First-principles data

Within GGA-PBE, ordered In2Si0.5Ge1.5O7 in R-3m, #166 (-3% uniaxial strain along [1-100]) is found to have a lattice parameter a of 6.820 Å, a unit cell dimension c of 16.97 Å, a ρ of 6.639 g cm⁻³, an avg. NN distance rNN of 1.922 Å, a shortest Ge–neighbor distance in the first coordination shell of 1.870 Å and a longest Ge bond length in the first coordination shell of 1.943 Å.
Within GGA-PBEsol, Al3Ti2N3O4 in I-4m2 is found to have a formation energy per atom of -1.48 eV per atom.
Within GGA-PBEsol, ordered Cd0.5Zn0.5SiO3 in R3, #146 (+4.5% biaxial strain in the (0001) plane) (remark: doubtful) is found to have a harmonic mean of the directional hole effective masses of 2.547 mₑ.
Within DFT-LDA, rock salt ScSb (+2% uniaxial strain along [001]) is found to have a DOS within ~0.2 eV of EF of 0.189 states/eV per atom, a mean carrier speed at the Fermi energy of 6.835 10⁵ m/s, an E_strained − E_unstrained of 4.662 meV/atom and a uniaxial stress σ (positive in tension) of 3.122 GPa.
Within GGA-PBEsol, rhombohedral Sb (+0.75% biaxial strain in the (11-20) plane) (remark: doubtful) is found to have an E_strained − E_unstrained of 0.511 meV/atom.
ordered Hf0.5Ti0.5O2 in Pmmn, #59 (at 4 GPa) was studied in GGA-PBEsol, where its volume equals 10.0 Å^3/atom.
NdOCl in P4/nmm, #129 (+1% uniaxial strain along [100]) was studied in PET-OMat-S (machine-learned potential), where its volume equals 18.9 Å^3/atom. In the lab, unstrained NdOCl (P4/nmm) shows a volume of 18.25 Å³/atom (diffraction).
Mg3VN3 in Cmcm, #63 was studied in PET-OMAD-S (machine-learned potential), where its wavenumber of the lowest-lying optical phonon at the Brillouin zone centre (negative if imaginary) equals 56.36 1/cm.
Within GGA-PBEsol, vacancy-ordered double perovskite Cs2SnCl6 is found to have a Poisson's ratio (Hill) of 0.266, a speed of sound (longitudinal, polycrystalline) of 2.321 km/s, a transverse sound velocity vt of the polycrystalline aggregate of 1.310 km/s and a θD from the mean sound velocity of 138.5 K.
Within PET-OMAD-S (machine-learned potential), Nb6BiSb in Pm-3, #200 is found to have a bulk modulus K of 163 GPa.
Within GGA-PBEsol, TaMo5N6 in C2/m (at 6 GPa) is found to have a DOS within ~0.4 eV of EF of 0.424 states/eV per atom.
Within r²SCAN, a 2D sheet of ZrPtS2Se2 (+1.5% uniaxial strain along a shortest lattice vector) is found to have a harmonic mean of the directional hole effective masses of 0.661 mₑ, an E_strained − E_unstrained of 2.081 meV/atom and an in-plane uniaxial stress (+ tensile, − compressive) of 1.220 N/m.